With DFT (PBEsol), we obtain for neutral Ar in an interstitial position (Ar_i) in Ca3TaN3 (No. 63) (supercell of 28 atoms) a calculated largest gap near EF of 0.492 eV and a calculated energy separation between the highest filled and lowest empty states of 0.492 eV.
With hybrid DFT (HSE06), we obtain for wurtzite BN a calculated largest gap near EF of 6.516 eV and a calculated energy separation between the highest filled and lowest empty states of 6.516 eV. Experimentally, BN (phase not stated) has a band gap of 6.0 eV (indirect).
Calculations on a neutral Te-on-S antisite (site 1 of 4) in a sheet of Sb6S4Te5 (30-atom cell) with hybrid DFT (HSE06) yield a calculated largest gap near EF of 1.184 eV and a calculated energy separation between the highest filled and lowest empty states of 1.184 eV.
With hybrid DFT (HSE06), we obtain for Sb substituting for Ge (site 3 of 3) in Si6Ge5Sn (P-4m2) (1 in 20) a calculated largest gap near EF of 0.658 eV and a calculated energy separation between the highest filled and lowest empty states of 0.000 eV.
With DFT (r2SCAN), we obtain for Y6ScGaN8 (No. 10) a calculated largest gap near EF of 0.739 eV and a calculated energy separation between the highest filled and lowest empty states of 0.739 eV.
Calculations on a neutral O vacancy (VO) (site 2 of 3) in La2ScFeO6 (No. 2) (supercell of 30 atoms) with DFT (PBEsol) (remark: not the ground state; doubtful) yield a calculated largest gap near EF of 0.495 eV.
Calculations on a neutral Li interstitial in Mg2Ga3AlO8 (C2/m) (28-atom cell) with DFT (r2SCAN) yield a calculated largest gap near EF of 3.755 eV and a calculated energy separation between the highest filled and lowest empty states of 0.000 eV.
With evGW@r2SCAN, we obtain for Ca substituting for Sr in Sr2SnO4 (P42/ncm) (1 in 8) a calculated largest gap near EF of 5.458 eV and a calculated energy separation between the highest filled and lowest empty states of 5.458 eV. In experiments on undoped Sr2SnO4 (Cmce), the optical gap is 4.6 eV (roughly, at an unstated temperature, by optical absorption).
With hybrid DFT (HSE06), we obtain for a substitutional Tl impurity at the In site (TlIn) in InPb2I5 (No. 69) (on 1 of 4 sublattice sites) a calculated largest gap near EF of 2.506 eV and a calculated energy separation between the highest filled and lowest empty states of 2.506 eV.
With DFT (r2SCAN), we obtain for a substitutional Te impurity at the S site (TeS) (next to 1 Mg and 3 Zn) in MgZn2S2Se (No. 8) (on 1 of 12 sublattice sites) a calculated largest gap near EF of 2.571 eV and a calculated energy separation between the highest filled and lowest empty states of 2.571 eV.
Calculations on β-InSe (P63/mmc) with r2SCAN+rVV10 yield a calculated largest gap near EF of 0.886 eV and a calculated energy separation between the highest filled and lowest empty states of 0.886 eV. Measurements on it find a band gap of 1.34 eV (as the energy of the lowest free exciton, at 17 K, by optical absorption, on a single crystal).
Calculations on a substitutional Se impurity at the At site (SeAt) (site 2 of 3) in K4NaAt5 (No. 166) (on 1 of 15 sublattice sites) with hybrid DFT (HSE06) yield a calculated largest gap near EF of 2.049 eV, a calculated energy separation between the highest filled and lowest empty states of 1.511 eV, a total magnetic moment per cell of 1 μ_B and a max. atomic spin moment ms of 0.837 μ_B.
Calculations on a substitutional Te impurity at the I site (TeI) (site 1 of 2) in Na2SrSnI6 (No. 146) (on 1 of 18 sublattice sites) with HISS yield a calculated largest gap near EF of 2.560 eV, a calculated energy separation between the highest filled and lowest empty states of 1.016 eV, a total magnetic moment per cell of 1 μ_B and a max. atomic spin moment ms of 0.334 μ_B.
With r2SCAN+D3(BJ), we obtain for a substitutional Sb impurity at the Se site (SbSe) in KBiSeTe (No. 160) (on 1 of 7 sublattice sites) a calculated largest gap near EF of 1.104 eV and a calculated energy separation between the highest filled and lowest empty states of 0.000 eV.
With hybrid DFT (HSE06), we obtain for a neutral O vacancy (VO) (site 4 of 8) in Mg4CdZn3O8 (No. 1) (supercell of 32 atoms) a calculated largest gap near EF of 2.644 eV and a calculated energy separation between the highest filled and lowest empty states of 2.644 eV.
With hybrid DFT (HSE06), we obtain for TlCu2InCl6 (No. 148) a calculated largest gap near EF of 2.808 eV and a calculated energy separation between the highest filled and lowest empty states of 2.808 eV.